Experimentally, LiO (P63/mmc) at ambient pressure has an optical gap of 3.0 eV (powder, 295 K, UV/Vis diffuse reflectance). r²SCAN-L predicts that LiO in #136 (at 6 GPa) has a calculated E_gap of 3.31 eV.
PET-OMAD-S (machine-learned potential) gives BiMg2CaAs in #156 a compression modulus of 42 GPa.
DFT-PBEsol predicts that LiSrZnF6 in P312 has a formation enthalpy of -2.71 eV atom⁻¹.
SevenNet-0 (machine-learned potential) gives LaPbO2F in #11 a formation enthalpy of -2.75 eV atom⁻¹.